First-principles data

r²SCAN+SOC predicts that the cadmium zinc telluride CdZn4Te5 (space group R3m) has a mean electron mass of 0.10 m_e.
PET-MAD-S 1.6 (machine-learned potential) predicts that dicalcium cuprate (space group Immm) (under uniaxial strain of +0.5% in the [001] direction) (remark: without LO-TO splitting) has a top optical phonon of 661 cm-1. In the lab, unstrained Ca2CuO3 (Immm) shows a highest zone-centre phonon of 670 cm⁻¹ (powder, FTIR transmission).
r2SCAN gives CaBi2O4 (space group C2/m) (remark: without LO-TO splitting) a top optical phonon of 517 cm-1.
HSE06 gives Ti3Si5C8 (space group P3m1) a computed band gap of 1.39 eV.